First-principles data

## SnSi3 (space group Pmma)
SCAN results
density of states within about 0.2 eV of the Fermi level: 0.126 states/eV per atom

## VN (space group Fm-3m), on the lattice of NbN
DFT (PBE) results
density of states within about 0.2 eV of the Fermi level: 1.289 states/eV per atom
spin polarisation near the Fermi level: 57.60 %
largest spin moment on one atom: 1.106 μB

## RuFe2Ni (space group P4/mmm)
DFT (PBE) results
density of states within about 0.2 eV of the Fermi level: 1.197 states/eV per atom
mean Fermi velocity: 2.298 10⁵ m/s
spin polarisation near the Fermi level: -11.24 %
largest spin moment on one atom: 2.282 μB

## HfZrN2 (space group P4/mmm)
DFT (LDA) results
density of states within about 0.2 eV of the Fermi level: 0.318 states/eV per atom
mean Fermi velocity: 9.890 10⁵ m/s

## iron monoaluminide (FeAl) (space group Pm-3m), (001)-plane biaxial strain: +1.6%
revPBE results
density of states within about 0.2 eV of the Fermi level: 1.172 states/eV per atom
mean Fermi velocity: 2.846 10⁵ m/s
spin polarisation near the Fermi level: -78.41 %
largest spin moment on one atom: 0.774 μB
energy relative to the unstrained cell: 4.373 meV/atom
mean in-plane stress, positive in tension: 3.311 GPa
observed: unstrained FeAl (Pm-3m): ordered moment 0 μB (for Fe)

## NaAg (space group Fd-3m)
DFT (PBEsol) results
density of states within about 0.2 eV of the Fermi level: 0.302 states/eV per atom
mean Fermi velocity: 8.992 10⁵ m/s

## RbGaCuAs2 (space group P-4m2)
PBEsol+SOC results
remark: doubtful
density of states within about 0.2 eV of the Fermi level: 0.201 states/eV per atom

## Ni3In2PBr (space group R3m), (0001) in-plane biaxial strain of +2%, no out-of-plane cell relaxation
DFT (r2SCAN) results
density of states within about 0.2 eV of the Fermi level: 0.422 states/eV per atom

## corundum vanadium trioxide (space group R-3c), under uniaxial strain of -1.2% in the [0001] direction
DFT (PBEsol) results
remark: doubtful
density of states within about 0.2 eV of the Fermi level: 0.316 states/eV per atom
spin polarisation near the Fermi level: 32.47 %

## K2TeBrF6 (space group Fm-3m)
DFT (r2SCAN) results
density of states within about 0.2 eV of the Fermi level: 0.382 states/eV per atom

## WSb2 (space group Pnnm)
DFT (r2SCAN) results
density of states within about 0.2 eV of the Fermi level: 0.710 states/eV per atom

## InGaSe3 (space group R-3)
DFT (r2SCAN) results
remark: doubtful
density of states within about 0.2 eV of the Fermi level: 0.014 states/eV per atom

## Ti2TaNbRu4 (space group P4/mmm), under uniaxial strain of -2% in the [110] direction
DFT (r2SCAN) results
density of states within about 0.2 eV of the Fermi level: 0.769 states/eV per atom
energy relative to the unstrained cell: 5.167 meV/atom
uniaxial stress, positive in tension: -5.475 GPa

## LaIrGe (space group I4_1md), under uniaxial strain of +0.8% in the [001] direction
DFT (r2SCAN) results
density of states within about 0.2 eV of the Fermi level: 0.445 states/eV per atom
energy relative to the unstrained cell: 0.779 meV/atom
uniaxial stress, positive in tension: 0.903 GPa

## TaHf3Si3Ge (space group Pm), fixed TaTi3Si3Ge cell
DFT (PBEsol) results
density of states within about 0.2 eV of the Fermi level: 0.446 states/eV per atom

## ScNbSe4 (space group P-6m2), (0001) in-plane biaxial strain of +2.4%, no out-of-plane cell relaxation
PBE+D3(BJ) results
density of states within about 0.2 eV of the Fermi level: 1.135 states/eV per atom
mean in-plane stress, positive in tension: 3.003 GPa